crystal, space group, method, formation energy [eV per atom], measured
BiSCl (bismuth sulfochloride), P6₃mc, r2SCAN+rVV10, -0.78, "BiSCl (Pnma): formation enthalpy -207.5 kJ/mol (powder, 298 K, decomposition pressure measurements)"
Th₂RuSi₃, Fmmm, r²SCAN, -0.86, -
CuCl₄, P-1, r2SCAN+rVV10, -0.51, -
Ce2O3, P-3m1, r²SCAN, -3.63, "formation enthalpy -1800 kJ/mol, or -3.731 eV/atom (powder, 298.15 K, combustion calorimetry)"
RbBeB₃O₆, R3, r2SCAN+rVV10, -2.62, -
CuVF₈, C2/m, r2SCAN+U, -2.33, -
LiBeSb, P6₃mc, HSE06, -0.34, -
Sr₂CuReO₆, P2₁/c, r²SCAN, -2.24, -
Co3(BO3)2, Pnnm, r2SCAN+U, -1.92, -
Yb₃O₄Br, Cmcm, r2SCAN+rVV10, -3.24, -
FeCoNi₂Al₄, P4/mmm, r²SCAN, -0.53, -
Rb₂Pd₃S₄, Fmmm, r2SCAN+rVV10, -0.85, -
LiVH₄, P4/mmm, r²SCAN, -0.30, -
LiSc₃Ni₂Sb₃, Imm2, r²SCAN, -0.83, -
KLaTeS, R-3m, r2SCAN+rVV10, -1.94, -
Ag₃V₃O₈, P-3, GGA-PBE, -1.58, -
SiO₂N, R3, r²SCAN, -2.25, -
LuFe₃Co₂, P6/mmm, r²SCAN, -0.11, -
VPSe₃ (vanadium phosphorus triselenide), R-3, r2SCAN+rVV10, -0.60, -
Cs₃Ag₄C₁₆F₇, Pm, r2SCAN+rVV10, -0.86, -
BaCo₂O₄, C2, r2SCAN+U, -1.71, -
LaTeF, P4/nmm, r2SCAN+rVV10, -3.06, -
BaSrP₂Se₆, P2₁, r2SCAN+rVV10, -1.18, -
Cs₂RbCeI₆, I4/m, r2SCAN+U, -1.76, -
GdLu₃S₆, P2₁/m, r2SCAN+rVV10, -2.36, -
FeCoPt₂, R-3m, r2SCAN+rVV10, -0.11, -
ScCrBr6, P-31c, r2SCAN+rVV10, -1.50, -
BaMg₂Sb₂, P-3m1, GGA-PBE, -0.79, -
Ca₂CuO₂Cl, R-3m, r²SCAN, -2.44, -
TiTaWO6, P1, r2SCAN+U, -2.77, -
CdMn₂S₄, I4₁/amd, r2SCAN+rVV10, -0.86, -
CsZnSbTe, P4/nmm, GGA-PBE, -0.38, -